DFT results

Ti₄NiPt₃Ge₄ (titanium nickel platinum germanide) in P4̄3m / LDA / computed band gap 0.73 eV
wurtzite AlN in P6₃mc, (112̄0) biaxial strain, ε = -0.8% / PBEsol / computed band gap 4.13 eV; vs experiment: unstrained AlN (hexagonal, P63mc): band gap = 5.9 eV (293 K)
WCdAl₂ intermetallic in I4/mmm / vdW-DF3-opt2 / volume 16.3 Å³/atom
Zr₂PdSi₂ (zirconium palladium silicide) in Immm / r²SCAN / lowest optical phonon at the zone centre (negative if imaginary) 137.2 cm⁻¹
Al2Te2S in P1 / r2SCAN+D3(BJ) / mean electronic relative permittivity 6.562 / long-wavelength refractive index (mean over directions) 2.562
BaCoO₂ (barium cobalt oxide) in Cmcm / PBEsol / volume 15.6 Å³/atom; vs experiment: BaCoO2 (P3121): volume = 16.62 Å³/atom (diffraction)
Mg₃Cd₃S₄Se₂ in P4mm / PBEsol / elastic constant C13 45.48 GPa / elastic constant C33 138.9 GPa / elastic constant C44 38.64 GPa / Poisson's ratio (Hill average) 0.268 / longitudinal speed of sound in a polycrystal 5.170 km/s / transverse speed of sound in a polycrystal 2.913 km/s
CuAl2Se3I in Cm / HSE06 / computed band gap 2.36 eV
BaZn₂MgSi₂O₈ in P3̄ / PBEsol (remark: without LO-TO splitting) / highest zone-center phonon frequency 949 cm-1
L21 YCu₂In / PBEsol / density 7.857 g/cm³ / mean distance to the nearest neighbour 2.832 Å / lattice constant a 6.539 Å / mean distance from the Y site to its 8 nearest neighbours 2.832 Å; vs experiment: a = 6.601 Å (MnCu2Al type)
B11 TiAg, +2.4% uniaxial deformation along [110] / HSE06 (remark: without LO-TO splitting) / highest zone-center phonon frequency 316 cm-1
Zr₃Sn intermetallic in Cmcm, in the unit cell of Ti₃Sn / r²SCAN / lowest optical phonon at the zone centre (negative if imaginary) 95.50 cm⁻¹
PdAl₂ intermetallic in Fm3̄m, shear strain of +2.25% between the [110] and [001] directions / HSE12 / density of states within about 0.2 eV of the Fermi level 0.311 states/eV per atom / mean Fermi velocity 13.08 10⁵ m/s / energy relative to the unstrained cell 1.509 meV/atom / shear stress 1.128 GPa
AuAlS2 in P63/mmc / r²SCAN (remark: without LO-TO splitting) / highest zone-center phonon frequency 505 cm-1
Sr2Au2ZnSi5 in Amm2, +1% uniaxial strain along [100] / PBEsol (remark: without LO-TO splitting) / highest zone-center phonon frequency 349 cm-1
BiAsO4 in I41/a / SevenNet-l3i5 (machine-learned potential) / volume 13.1 Å³/atom; vs experiment: volume = 12.58 Å³/atom (diffraction)
Ba4BiTe2I in I4/mmm / r²SCAN (remark: doubtful) / static dielectric constant 12.9
TlBiS₂ (thallium bismuth sulfide) in R3̄m, 0.5 GPa / PET-OMat-S (machine-learned potential) (remark: doubtful) / mean lattice thermal conductivity at 300 K 0.984 W/(m K) / lattice thermal conductivity across the c axis at 300 K 1.093 W/(m K) / lattice thermal conductivity along the c axis at 300 K 0.766 W/(m K) / mean lattice thermal conductivity at 300 K with a single isotope of each element 0.985 W/(m K); vs experiment: TlBiS2 (R-3m) at ambient pressure: thermal conductivity = 0.875 W/(m K) (300 K)
MgZrRhAl intermetallic in F4̄3m / r²SCAN / formation energy -0.65 eV/atom
InAl₄N₅ (indium aluminum nitride) in R3̄m, +1.6% biaxial (0001) strain at constant perpendicular cell length / PBEsol / computed band gap 2.62 eV; vs experiment: Al0.8In0.2N (alloy, P63mc): band gap = 4.44 eV (film, in the basal plane, 300 K, spectroscopic ellipsometry)
Au2P2Se3O in Cm / HISS / density of states within about 0.2 eV of the Fermi level 0.126 states/eV per atom
Zn₅Se₂Te₃ in R3m / PBEsol / lowest optical phonon at the zone centre (negative if imaginary) 29.85 cm⁻¹ / mean lattice thermal conductivity at 300 K 9.302 W/(m K) / lattice thermal conductivity across the c axis at 300 K 10.06 W/(m K) / mean lattice thermal conductivity at 300 K with a single isotope of each element 9.643 W/(m K)
Sr₂SnSiGe in Pm / vdW-DF3-opt2 / volume 27.1 Å³/atom
CaMoN₂ (calcium molybdenum nitride) in P6₃/mmc / PBEsol / bulk modulus 238 GPa
WNbMoAl intermetallic in P4mm, in the unit cell of TiNbMoAl / r²SCAN / computed band gap 0.00 eV
Ag₂PbGeCl₆ in R3 / WC / volume 25.1 Å³/atom
ZnAu₂Sn intermetallic in Fm3̄m / r2SCAN+rVV10 / formation energy 0.03 eV/atom
SrErIr₄ intermetallic in F4̄3m / PET-OMat-S (machine-learned potential) / lowest optical phonon at the zone centre (negative if imaginary) 51.51 cm⁻¹
rocksaline MgMoN₂, (101̄0) biaxial strain, ε = +1.5% / PBEsol / energy relative to the unstrained cell 7.502 meV/atom / mean in-plane stress, positive in tension 8.161 GPa
SbAs₃S₂Se₄ in Cm / rVV10 / bulk modulus 29 GPa
Nb₂W₃Mo₄ intermetallic in P3̄m1, (0001) biaxial strain, ε = -0.5% / r²SCAN / lowest optical phonon at the zone centre (negative if imaginary) 118.4 cm⁻¹
Zn₃Sn₂Te₅ (zinc tin telluride) in C2/m / r2SCAN+SOC (remark: doubtful: it includes the strain energy of another functional's geometry) / formation energy -0.21 eV/atom